When Ge substituting for P in cristobalite-type BPO4 [I-4] (1 in 5) is calculated with HSEsol, the calculated max. energy gap near E_F is 6.983 eV, the calculated HOMO-LUMO energy gap ΔE_HL is 0.346 eV, the net spin magnetisation per cell is 1 μB and the maximum local spin moment is 0.194 μB.

We ran PBE on a neutral H interstitial in rock-salt lithium chloride (32-atom cell) and found that its calculated max. energy gap near E_F is 2.727 eV and its calculated HOMO-LUMO energy gap ΔE_HL is 1.773 eV. Experimentally, undoped LiCl (Fm-3m) has a band gap of 9.4 eV.

When Se incorporated on the Cl sublattice (site 2 of 4) in SbI3Cl8 [P-1, no. 2] (1 in 24) is calculated with r2SCAN+D3(BJ), the calculated max. energy gap near E_F is 0.720 eV and the calculated HOMO-LUMO energy gap ΔE_HL is 0.720 eV.

When a neutral missing N atom (site 1 of 4) in InAlSc4N6 [Cmmm, no. 65] (24-atom cell) is calculated with HSE06, the calculated max. energy gap near E_F is 0.381 eV and the calculated HOMO-LUMO energy gap ΔE_HL is 0.000 eV.

When a neutral missing N atom (site 8 of 16) in ordered Si2.25Ge0.75N4 [P1, no. 1] (28-atom cell) is calculated with PBEsol, the calculated max. energy gap near E_F is 2.047 eV and the calculated HOMO-LUMO energy gap ΔE_HL is 0.360 eV.

When HAlO2 [Cmc21] (under +0.8% of biaxial strain in the (010) plane) is calculated with PBE+D3(BJ), the calculated max. energy gap near E_F is 5.432 eV and the calculated HOMO-LUMO energy gap ΔE_HL is 5.432 eV.

We ran LDA on Ga incorporated on the Sn sublattice in 2H-tin disulfide (1 in 9) and found that its calculated max. energy gap near E_F is 0.870 eV and its calculated HOMO-LUMO energy gap ΔE_HL is 0.000 eV. When SnS2 (P-3m1) is measured, the band gap is 2.1 eV (n-type).

We ran r2SCAN on ordered W0.25Mo0.75Se0.5Te1.5 [P3m1, no. 156] and found that its calculated max. energy gap near E_F is 0.353 eV and its calculated HOMO-LUMO energy gap ΔE_HL is 0.353 eV.

When Cd4Zn2S3Se3 [P3m1] is calculated with r2SCAN, the calculated max. energy gap near E_F is 1.231 eV and the calculated HOMO-LUMO energy gap ΔE_HL is 1.231 eV.

We ran PBE on Ge incorporated on the Al sublattice in ordered AlSb0.5As0.5 [P-4m2, no. 115] (1 in 16) and found that its calculated max. energy gap near E_F is 0.380 eV and its calculated HOMO-LUMO energy gap ΔE_HL is 0.000 eV.

When Ge incorporated on the Al sublattice in ordered Ga0.5Al0.5As0.25P0.75 [Fmm2, no. 42] (1 in 8) is calculated with WC, the calculated max. energy gap near E_F is 1.159 eV and the calculated HOMO-LUMO energy gap ΔE_HL is 0.000 eV.

When a neutral missing Te atom (next to 3 Hg and 1 Zn) in ZnHgCdTe3 [P3m1, no. 156] (24-atom cell) is calculated with HSE06@PBE, the calculated max. energy gap near E_F is 1.482 eV and the calculated HOMO-LUMO energy gap ΔE_HL is 1.482 eV.

When a neutral Si-on-Ge antisite defect in ordered MgGe0.5Si0.5O3 [R3, no. 146] (40-atom cell) is calculated with HSE06@PBE, the calculated max. energy gap near E_F is 6.284 eV and the calculated HOMO-LUMO energy gap ΔE_HL is 6.284 eV.

We ran HSE06 on a neutral H interstitial in wurtzite aluminum arsenide [P6_3mc, no. 186] (36-atom cell) and found that its calculated max. energy gap near E_F is 2.059 eV, its calculated HOMO-LUMO energy gap ΔE_HL is 0.130 eV, its net spin magnetisation per cell is 1 μB and its maximum local spin moment is 0.072 μB. When undoped AlAs (F-43m) is measured, the band gap is 2.2 eV (0 K).

When O incorporated on the F sublattice in PbFCl [P6_3/mmc, no. 194] (25% O) is calculated with LDA, the calculated max. energy gap near E_F is 2.443 eV and the calculated HOMO-LUMO energy gap ΔE_HL is 0.000 eV. Experimentally, undoped PbFCl (P4/nmm) has an optical gap of 4.59 eV (single crystal, transmission edge).

We ran PBEsol on Ge substituting for Sb (site 2 of 2) in InAl2GaAs3Sb [P1] (25% Ge) and found that its calculated max. energy gap near E_F is 0.271 eV and its calculated HOMO-LUMO energy gap ΔE_HL is 0.000 eV.

We ran PBE on ordered Sn0.2Si0.8C [P3m1, no. 156] and found that its calculated max. energy gap near E_F is 1.000 eV and its calculated HOMO-LUMO energy gap ΔE_HL is 1.000 eV.

When P substituting for As (site 1 of 4) in GaAl5As6 [Pmm2] (1 in 12) is calculated with RPBE, the calculated max. energy gap near E_F is 1.530 eV and the calculated HOMO-LUMO energy gap ΔE_HL is 1.530 eV.

When B20 ruthenium monosilicide is calculated with PW91, the calculated max. energy gap near E_F is 0.219 eV and the calculated HOMO-LUMO energy gap ΔE_HL is 0.219 eV. Experimentally, it has a band gap of 0.31 eV (activated resistivity).

We ran PW91 on ordered CdSe0.5Te0.5 [P-4m2, no. 115] and found that its calculated max. energy gap near E_F is 0.542 eV and its calculated HOMO-LUMO energy gap ΔE_HL is 0.542 eV.

When a neutral missing S atom in lead(II) sulfide [P6_3mc, no. 186] (36-atom cell) is calculated with HSE06@PBE, the calculated max. energy gap near E_F is 0.539 eV. Experimentally, undoped PbS (Fm-3m) has a band gap of 0.41 eV (powder, diffuse reflectance).

When Se substituting for Cl in H6AlO4Cl [C2/c] (1 in 4) is calculated with RPBE, the calculated max. energy gap near E_F is 3.763 eV and the calculated HOMO-LUMO energy gap ΔE_HL is 0.620 eV.

When As substituting for Se (site 1 of 4) in Ga2Se2S [P1] (25% As) is calculated with PBE+D2, the calculated max. energy gap near E_F is 0.833 eV and the calculated HOMO-LUMO energy gap ΔE_HL is 0.000 eV.

When MgZnSe2 [P3m1] is calculated with r2SCAN, the calculated max. energy gap near E_F is 2.106 eV and the calculated HOMO-LUMO energy gap ΔE_HL is 2.106 eV.

When AlGa2PAs2 [I-4m2, no. 119] is calculated with LDA, the calculated max. energy gap near E_F is 1.140 eV and the calculated HOMO-LUMO energy gap ΔE_HL is 1.140 eV.

When a neutral native Te interstitial in wurtzite magnesium telluride (36-atom cell) is calculated with PBE, the calculated max. energy gap near E_F is 1.683 eV and the calculated HOMO-LUMO energy gap ΔE_HL is 1.683 eV. When undoped MgTe (β, wurtzite, P63mc) is measured, the band gap is 3.49 eV (direct).

When a neutral P-on-S antisite defect (site 1 of 6) in SnPS3 [Pc, no. 7] (40-atom cell) is calculated with LDA (remark: doubtful: the moment doesn't fit the electron count, so bands are partly filled on this k-mesh), the calculated max. energy gap near E_F is 1.430 eV and the calculated HOMO-LUMO energy gap ΔE_HL is 0.000 eV.

When Hf2GeSiO8 [I-4] is calculated with LDA, the calculated max. energy gap near E_F is 4.431 eV and the calculated HOMO-LUMO energy gap ΔE_HL is 4.431 eV.

We ran r2SCAN on Al incorporated on the Zr sublattice (4-fold site) in spinel zirconium(IV) nitride (16.7% Al) and found that its calculated max. energy gap near E_F is 1.224 eV and its calculated HOMO-LUMO energy gap ΔE_HL is 0.000 eV. Measurements on undoped Zr3N4 (cubic Th3P4 type, I-43d) find a band gap of 1.6 eV (direct; spectroscopy combined with theory, soft X-ray spectroscopy).

When MoSSe [P-6m2, no. 187] is calculated with PBE, the calculated max. energy gap near E_F is 0.644 eV and the calculated HOMO-LUMO energy gap ΔE_HL is 0.644 eV. Experimentally, MoSSe (P3m1) has an optical gap of 1.68 eV (film, 1 layer, photoluminescence).

When a neutral native S interstitial in ordered ZnS0.5Te0.5 [R3m, no. 160] (28-atom cell) is calculated with HSE06@PBE, the calculated max. energy gap near E_F is 1.504 eV and the calculated HOMO-LUMO energy gap ΔE_HL is 1.504 eV. In the lab, undoped ZnS0.5Te0.5 (alloy) shows a band gap of 2.36 eV.

When a neutral missing O atom in ScBaO2I [Cmcm, no. 63] (30-atom cell) is calculated with HSE06, the calculated max. energy gap near E_F is 3.140 eV and the calculated HOMO-LUMO energy gap ΔE_HL is 0.850 eV.